Calculated properties

At the DFT (r2SCAN) level, Pb substituting for Ga (site 2 of 2) in Lu3GaO6 [R-3] (1 in 4) shows a lattice constant a of 9.192 Å, a lattice constant c of 10.87 Å, a mean distance from the doped site to its 6 nearest neighbours of 2.270 Å and a change in volume per atom of 3.889 %.

According to DFT (PBEsol), Ti substituting for Al (site 1 of 2) in ScInAl2O6 [R3] (1 in 8) has a lattice constant a of 5.130 Å, a lattice constant c of 13.36 Å, a mean distance from the doped site to its 6 nearest neighbours of 2.012 Å and a change in volume per atom of 1.677 %.

According to DFT (r2SCAN), zirconium on the hafnium site in orthorhombic perovskite SrHfO$_{3}$ [Pnma] (1 in 8) has a lattice constant a of 5.803 Å, a lattice constant b of 8.170 Å, a lattice constant c of 5.772 Å, a mean distance from the doped site to its 6 nearest neighbours of 2.096 Å and a change in volume per atom of 0.218 %.

According to DFT (PBEsol), orthorhombic BaF$_{2}$ [Pnma] has a lattice constant a of 6.643 Å, a lattice constant b of 4.013 Å, a lattice constant c of 7.857 Å, a density of 5.559 g/cm³, a mean distance to the nearest neighbour of 2.606 Å and a mean distance from F to its 3 nearest neighbours of 2.653 Å. When BaF2 (Pnma) is measured, the density is 5.409 g/cm³ (orthorhombic).

According to DFT (PBE), tin on the gallium site in ordered Ga$_{0.5}$Al$_{0.5}$As$_{0.5}$Sb$_{0.5}$ [P3m1] (1 in 9) has a lattice constant a of 4.266 Å, a lattice constant c of 6.963 Å, a mean distance from the doped site to its 4 nearest neighbours of 2.768 Å and a change in volume per atom of 1.566 %.

According to DFT (PBE), lanthanum on the barium site in EuGe2-type BaSi$_{2}$ (1 in 9) has a lattice constant a of 4.085 Å, a lattice constant c of 5.228 Å, a mean distance from the doped site to its 6 nearest neighbours of 3.249 Å and a change in volume per atom of -2.138 %.

At the DFT (PBEsol) level, K2SnO3 [Pnma] shows a lattice constant a of 5.768 Å, a lattice constant b of 10.36 Å, a lattice constant c of 6.989 Å, a density of 3.896 g/cm³, a mean distance to the nearest neighbour of 2.218 Å and a mean distance from Sn to its 5 nearest neighbours of 2.055 Å. In the lab, K2SnO3 (Pnma) shows a = 5.74, b = 10.34, c = 7.14 Å (diffraction, on the paper's own axes) and a density of 3.83 g/cm³ (X-ray density, X-ray diffraction).

According to DFT (PBEsol), Pb3 Se1 Sn2 Te4 [I4mm] has a lattice constant a of 4.469 Å, a lattice constant c of 31.57 Å, a density of 7.629 g/cm³, a mean distance to the nearest neighbour of 3.107 Å and a shortest distance between two atoms of 2.982 Å.

At the DFT (r2SCAN) level, bismuth on a lattice site (site 2 of 4) in Si [C2/m] (1 in 32) shows a lattice constant a of 13.91 Å, a lattice constant b of 3.925 Å, a lattice constant c of 6.331 Å, a mean distance from the doped site to its 4 nearest neighbours of 2.686 Å and a change in volume per atom of 2.480 %.

At the DFT (PBE) level, rock salt ZrN [Fm-3m] shows a lattice constant a of 4.584 Å. Measurements on ZrN (Fm-3m) find a = 4.57 Å.

At the DFT (PBEsol) level, tellurium on the antimony site in CuPt-ordered GaAs$_{0.5}$Sb$_{0.5}$ [R3m] (1 in 7) shows a lattice constant a of 4.200 Å, a mean distance from the doped site to its 4 nearest neighbours of 2.712 Å and a change in volume per atom of 1.248 %.

At the DFT (r2SCAN) level, Mg substituting for Al (site 2 of 2) in rhombohedral Al4C3 [R-3m] (1 in 16) shows a lattice constant a of 3.340 Å, a lattice constant c of 25.17 Å, a mean distance from the doped site to its 4 nearest neighbours of 2.224 Å and a change in volume per atom of 1.329 %.

According to DFT (r2SCAN), the rubidium nickel chloride RbNiCl$_{3}$ [P6$_{3}$/mmc] (remark: not the ground state) has a lattice constant a of 6.969 Å and a lattice constant c of 5.884 Å. When it is measured, a = 6.95, c = 5.9 Å (298 K).

At the DFT (PBEsol) level, the calcium chloride CaCl$_{2}$ [Fm-3m] shows a lattice constant a of 6.631 Å, a density of 2.529 g/cm³, a mean distance to the nearest neighbour of 2.871 Å and a mean distance from Cl to its 4 nearest neighbours of 2.871 Å. In the lab, CaCl2 (hydrophilite, Pnnm) shows a density of 2.22 g/cm³ (synthetic).

According to PBE+D3(BJ), the tantalum selenide TaSe$_{2}$ [P6$_{3}$/mmc] has a lattice constant a of 3.422 Å, a lattice constant c of 12.66 Å, a density of 8.764 g/cm³, a mean distance to the nearest neighbour of 2.595 Å and a mean spacing of the layers of 6.330 Å. Experiment gives it a = 3.436 Å (powder XRD) and a density of 8.66 g/cm³ (2H).

At the DFT (r2SCAN) level, face-centered cubic Ag shows a lattice constant a of 4.106 Å. In the lab, it shows a = 4.087 Å (fcc, powder).